Task: estimate the HSE result for Ca3Al2P4 [C2/c].
Answer: calculated smallest valence-to-conduction band separation at the same k-point 1.93 eV

Q: What does HSE give for orthorhombic hydrogen chloride?
A: The calculated smallest valence-to-conduction band separation at the same k-point is 7.27 eV.

Task: estimate the HSE result for trigonal Ca2SF2 [P-3m1, No. 164].
Answer: calculated smallest valence-to-conduction band separation at the same k-point 4.77 eV

Task: estimate the HSE result for orthorhombic LiCaP [Pnma, No. 62].
Answer: calculated smallest valence-to-conduction band separation at the same k-point 2.03 eV

Q: What does HSE give for trigonal Na3LaO3 [P-31m, No. 162]?
A: The calculated smallest valence-to-conduction band separation at the same k-point is 4.33 eV.

Q: What does HSE give for tetragonal strontium magnesium tungstate?
A: The calculated smallest valence-to-conduction band separation at the same k-point is 4.50 eV.
In experiments on it, the optical gap is 3.6 eV (onset of absorption, approximate).

Task: estimate the LAK result for tetragonal CsZn4P3 [P4/mmm, No. 123].
Answer: calculated smallest valence-to-conduction band separation at the same k-point 0.68 eV and calculated band gap with SOC 0.66 eV

Task: estimate the HSE result for calcite-type strontium carbonate.
Answer: calculated smallest valence-to-conduction band separation at the same k-point 6.69 eV

Task: estimate the HSE06+D3 result for sphalerite-type cadmium(II) selenide.
Answer: calculated smallest valence-to-conduction band separation at the same k-point 1.58 eV, calculated band gap with SOC 1.45 eV, mass density 5.73 g/cm³ and energy above the convex hull of competing phases -348 meV atom⁻¹
When CdSe (F-43m) is measured, the band gap is 1.7 eV (sphalerite, 300 K, direct), the band gap is 1.7 eV (zincblende, 300 K) and the density is 5.74 g/cm³ (zincblende, 300 K).

Task: estimate the HSE result for monoclinic Mg2CdTe3 [Cc, No. 9].
Answer: calculated smallest valence-to-conduction band separation at the same k-point 2.65 eV

Task: estimate the HSE result for orthorhombic Sr2GeSe4 [Ama2, No. 40].
Answer: calculated smallest valence-to-conduction band separation at the same k-point 2.75 eV
As measured, Sr2GeSe4 (Ama2) has a band gap of 2.0 eV (optical).

Q: What does HSE give for orthorhombic CaAl2Se2S2 [Ama2, No. 40]?
A: The calculated smallest valence-to-conduction band separation at the same k-point is 4.23 eV and the calculated band gap with SOC is 4.03 eV.

Q: What does HSE give for wurtzite cadmium(II) telluride?
A: The calculated smallest valence-to-conduction band separation at the same k-point is 1.61 eV.
In experiments on CdTe (P63mc), the band gap is 1.47 eV (film, UV-Vis absorption).

Task: estimate the HSE result for cubic Ba2FeUO6 [Fm-3m, No. 225].
Answer: calculated smallest valence-to-conduction band separation at the same k-point 3.95 eV

Task: estimate the HSE result for V3O5 [P2/c].
Answer: calculated smallest valence-to-conduction band separation at the same k-point 2.03 eV, mass density 4.73 g/cm³ and energy above the convex hull of competing phases -11 meV atom⁻¹
Experimentally, it has an optical gap of 0.62 eV (semiconducting low-temperature phase, single crystal, 296 K, direct-transition plot, approximate, reflectance) and a density of 4.73 g/cm³.

Task: estimate the HSE result for Nowotny–Juza lithium zinc phosphide.
Answer: calculated smallest valence-to-conduction band separation at the same k-point 2.67 eV